First-principles data

| formula | space group | system | lab value | method | result |
|---|---|---|---|---|---|
| orthorhombic InGaB₂P₄ | Amm2 | Hf(In), 1 out of 4 | - | r2SCAN meta-GGA | cell parameter a 3.482 Å; length of lattice vector b 7.029 Å; c lattice constant 10.90 Å; average of the 4 shortest interatomic distances from the doping site 2.440 Å; relative change in volume per atom -0.893 % |
| rhombohedral Co₄Cu₃ | R-3m | - | - | r2SCAN meta-GGA | cell parameter a 2.487 Å; c lattice constant 43.27 Å; crystal density 9.165 g/cm^3; ⟨dNN⟩ 2.447 Å; shortest interatomic distance d_min 2.418 Å |
| cubic Mg₇TiH₁₆ | Fm-3m | - | - | r2SCAN meta-GGA | cell parameter a 9.352 Å |
| Fe2CoGe | F-43m | Ru substituting for Fe (next to 4 Co and 4 Fe), 1 in 16 | - | r2SCAN meta-GGA | cell parameter a 5.714 Å; average of the 8 shortest interatomic distances from the doping site 2.510 Å; relative change in volume per atom 1.339 % |
| tetragonal Cu₂CdSiS₄ | I-42m | - | Cu2CdSiS4 (wurtz-stannite, Pmn21): density = 4.258 g/cm³ (300 K, X-ray) | HSE06 hybrid DFT | cell parameter a 5.474 Å; c lattice constant 10.38 Å; crystal density 4.227 g/cm^3; ⟨dNN⟩ 2.240 Å; shortest interatomic distance d_min 2.141 Å |
| trigonal Bi₃Sb₃Se₂Te₇ | P3m1 | I(Te) (site 3 of 7), 1 out of 21 | - | r²SCAN+D3(BJ) | cell parameter a 4.310 Å; c lattice constant 30.64 Å; average of the 3 shortest interatomic distances from the doping site 3.249 Å; relative change in volume per atom 1.032 % |
| Mg4IrRh3 | R-3m | - | - | r2SCAN meta-GGA | cell parameter a 4.371 Å; c lattice constant 21.41 Å; crystal density 8.411 g/cm^3; ⟨dNN⟩ 2.674 Å; shortest interatomic distance d_min 2.672 Å |
| tetragonal LaMnSi | P4/nmm | - | a = 4.181 Å | DFT (PBEsol) | cell parameter a 3.979 Å; c lattice constant 7.509 Å |